Computed values

[AM05] ScTlSe₂ [R-3m, rhombohedral]: V/N = 25.7 Å³/atom
[MACE-MPA-0 (machine-learned potential)] rock-salt calcium sulfide [Fm-3m, cubic], +0.8% biaxial strain parallel to (001): V/N = 23.7 Å³/atom; vs measured: unstrained CaS (Fm-3m): volume 23.03 Å³/atom (diffraction)
[GFN1-xTB (tight binding)] face-centered cubic platinum: V/N = 17.3 Å³/atom; vs measured: volume 15.09 Å³/atom (diffraction)
[LDA] rock-salt scandium monoselenide: V/N = 19.0 Å³/atom; vs measured: volume 20.09 Å³/atom (diffraction)
[MACE-MPA-0+D3(BJ) (machine-learned potential)] MgZnTe₂ [P-4m2, tetragonal], -1.5% biaxial strain parallel to (001): V/N = 30.6 Å³/atom
[LDA] BiH₃ [Pm-3m, cubic]: V/N = 17.6 Å³/atom
[PBEsol] LuScInN₃ [I4mm, tetragonal]: V/N = 12.4 Å³/atom
[AM05] SrPd₂P₂ [Fmmm, orthorhombic]: V/N = 17.2 Å³/atom; vs measured: SrPd2P2 (I4/mmm): volume 17.48 Å³/atom (diffraction)